triclinic Sb₂N₂TeSe (space group P-1) was studied in PBEsol+D3(BJ), where its CBM effective mass equals 0.79 mₑ.
MgCd2O3 (space group P3m1) was studied in DFT-PBEsol (remark: without LO-TO splitting), where its top zone-centre optical mode equals 572 1/cm.
CaZn5S4Se2 (space group P3m1) was studied in DFT-PBEsol (remark: without LO-TO splitting), where its top zone-centre optical mode equals 336 1/cm.
monoclinic Al₆InSb₃As₄ (space group C2/m) (external pressure of 2 GPa) was studied in MACE-MPA-0 (machine-learned potential), where its V/N equals 21 Å3/atom.
Within N12, monoclinic Ba₂N₂Br (space group C2/c) ([100] axis strained uniaxially by -0.8%) is found to have a D(E) averaged from about 0.2 eV below to about 0.2 eV above EF of 0.485 states/eV per atom.
Within DFT-r2SCAN, orthorhombic AgYBaSe₃ (space group Cmcm) is found to have a V/N of 27 Å3/atom. Experiment gives it a volume of 26.36 Å³/atom (diffraction).
Within optB88-vdW, tetragonal Ga₂PdCaGe (space group I4mm) is found to have an elastic stiffness constant C33 of 108.2 GPa, an elastic stiffness constant C44 of 19.96 GPa, a VRH Poisson's ratio of 0.353, an aggregate compressional wave velocity VP of 3.885 km/s, a transverse acoustic velocity vT in polycrystalline form of 1.850 km/s and a θD^el of 227.5 K.
tetragonal PtNb₇ (space group I4/mmm) was studied in DFT-PBEsol (remark: without LO-TO splitting), where its top zone-centre optical mode equals 240 1/cm.
Within SevenNet-l3i5+D3(BJ) (machine-learned potential), orthorhombic BiNO₂F₆ (space group Cmmm) is found to have a formation energy of -1.4 eV atom⁻¹.
Within EAM (force field), orthorhombic PtNiCoFe (space group Pmmm) is found to have a max. Γ phonon freq. (computed cell) of 277.9 1/cm and a formation energy referenced to the P4/mmm phases of FeCoNi₂ and FeCoPt₂ of -24.12 meV atom⁻¹.
Within SOGGA, trigonal RuPbTeO₆ (space group P312) (+2% biaxial strain parallel to (0001)) is found to have a net magnetic moment μ of 0.2 Bohr magnetons per atom.
Within r2SCAN+SOC, tetragonal CuAgCaSi₂ (space group I-4m2) (external pressure of 3 GPa) is found to have a V/N of 17 Å3/atom.
Within DFT-r2SCAN, rhombohedral ZnCuPtSr (space group R3m) is found to have an electron-phonon resistivity at 300 K of 13 μΩ·cm.
Within DFT (LDA), tetragonal InBSb₂ (space group P-4m2) ([001] axis strained uniaxially by -1.6%) is found to have a V/N of 24 Å3/atom.
tetragonal Al₂AuNaSe₄ (space group I-4) was studied in PET-MAD-S 1.6 (machine-learned potential) (remark: doubtful: the cell and its end members may not have kept one structure), where its formation energy referenced to the I-42d phases of NaAlSe₂ and AuAlSe₂ equals 13.26 meV atom⁻¹.
tetragonal Rh₂TiHf₃ (space group P4mm) was studied in PET-OMAD-S (machine-learned potential), where its V/N equals 17 Å3/atom.
Within DFT-PBEsol, tetragonal Ga₂MnCr₃ (space group P4mm) is found to have a V/N of 12 Å3/atom.
Within rVV10, Rb2ZrCl6 (space group R-3) (+2.4% biaxial strain in the (11-20) plane) is found to have a V/N of 29 Å3/atom. Experiment gives unstrained Rb2ZrCl6 (Fm-3m) a volume of 29.29 Å³/atom (diffraction).
Within MACE-MPA-0 (machine-learned potential), rhombohedral Nb₃N₂ (space group R-3c) (remark: without LO-TO splitting) is found to have a top zone-centre optical mode of 575 1/cm.
Within DFT-PBEsol, In3Al2P4Sb (space group Imm2) (-0.8% uniaxial strain along [100]) is found to have a strain-induced change in total energy of 0.464 meV atom⁻¹ and a σ (uniaxial, tension positive) of -0.748 GPa.
rhombohedral FeNaS₃ (space group R-3) (+1% biaxial strain parallel to (0001)) was studied in DFT-PBEsol, where its strain-induced change in total energy equals 1.527 meV atom⁻¹ and its average of the two in-plane principal stresses (tension taken as positive) equals 1.327 GPa.
monoclinic Ge₂SnS₄ (space group C2/m) was studied in MS1 (remark: doubtful: the gap is so narrow that the bands may be crossed or inverted), where its calculated bandgap equals 0.1 eV.
tetragonal Bi₂Sr₂RbCs (space group P4mm) was studied in DFT-r2SCAN, where its lowest optical phonon frequency at Γ (imaginary shown as negative) equals 29.61 1/cm, its orientation-averaged phonon thermal conductivity at 300 K equals 0.582 W/mK, its κph(300 K) perpendicular to the c axis equals 0.689 W/mK, its κL,c(300 K) equals 0.368 W/mK and its mean phonon thermal conductivity κph at 300 K, excluding phonon-isotope scattering equals 0.583 W/mK.
tetragonal Pb₄S₂SeTe (space group I-42m) was studied in DFT-r2SCAN, where its harmonic average of the effective mass of holes over crystal directions equals 0.559 mₑ.